Computed values

compound	symmetry	system	functional	mean atomic volume [Å³ per atom]	experiment
SiO2	P6322, #182	-1.6% strain applied along the [11-20] axis	PBEsol	15.7	unstrained SiO2 (P3221): volume 12.57 Å³/atom (diffraction)
Gd2Pd6In	P-3m1	-	PBEsol	18.5	-
InGaO3	P61, #169	-	HSE06	16.0	InGaO3 (P63/mmc): volume 11.42 Å³/atom (diffraction)
CaAu4P2	R-3m, #166	-	r2SCAN	19.1	-
GdNiSn4Ge2	R-3m	-	PBEsol	23.0	-
BaPtTeSe6	P312	-	r2SCAN	30.5	-
Zr4SnC2Se	P-6m2, #187	biaxially strained by -1.5% in the (0001) plane	r2SCAN	17.0	-
Pt2Co3Rh	Pmm2	-	r2SCAN	13.2	-
Y2NiZnO6	R-3	-	HSE06	10.7	-
RuBi2AlO6	R-3, #148	-	BEEF-vdW	12.1	-
Ti3Pd5	P4/mmm, #123	-	BEEF-vdW	15.9	-
cubic VC	-	-	vdW-DF	9.4	volume 9.14 Å³/atom (diffraction)